DFT results

Compound & Symmetry & Case & Method & Remark & Result & measured \\
\hline
Mn$_2$CoZn & No. 216 & - & PBEsol+DMFT & not the ground state & maximum PM-phase persistent d-shell moment 3.305 Bohr magnetons; highest instantaneous on-site magnetic moment of the d electrons 3.512 Bohr magnetons & - \\
Cd$_2$HfTiO$_6$ & No. 146 & - & PET-OMat-S (machine-learned potential) & - & volume per atom 13 Å3/atom & - \\
Zr$_6$AuBi$_2$ & No. 189 & - & vdW-DF-cx & - & E$_{form}$ -0.4 eV per atom & - \\
BiO2 & I41/amd & - & r²SCAN & - & volumetric mass density 7.590 g/cm^3; ⟨d$_{NN}$⟩ 2.219 Å; lattice constant a 4.250 Å; lattice constant c 11.68 Å; shortest interatomic distance involving Bi 2.219 Å & - \\
TiVO$_3$ & No. 161 & - & vdW-DF2 & - & calculated minimum direct band gap 0.532 eV & - \\
Pb$_2$MnO$_3$ & No. 164 & lattice parameters set to Ba$_2$MnO$_3$ values & PBEsol+DMFT & - & calculated energy band gap 1.5 eV & - \\
ordered Ta$_{0.5}$Nb$_{0.5}$C & No. 187 & external pressure of 5 GPa & optB88-vdW & - & volume per atom 11 Å3/atom & - \\
TaNi$_2$Al$_5$ & No. 139 & external pressure of 6 GPa & vdW-DF3-opt1 & - & volume per atom 13 Å3/atom & - \\
Mg8SeTe7 & Fmm2 & -1.5% biaxial strain in the (100) plane & GGA-PBEsol & - & volume per atom 32 Å3/atom & - \\
PdS & P63/mmc & +1% biaxial strain in the (0001) plane & GGA-PBEsol & without LO-TO splitting & highest Γ-point phonon frequency 219 cm⁻¹ & unstrained PdS (tetragonal PdS, P42/m): highest zone-centre phonon 400.1 cm⁻¹ (ceramic, 10 K, Raman scattering) \\
Ta$_5$Ni & No. 65 & - & PET-OMat-S (machine-learned potential) & - & wavenumber of the lowest-lying optical phonon at the Brillouin zone centre (negative if imaginary) 91.55 cm⁻¹ & - \\
Al2Se5 & C2/m & - & DFT-LDA & - & CBM effective mass 0.24 m_0 & - \\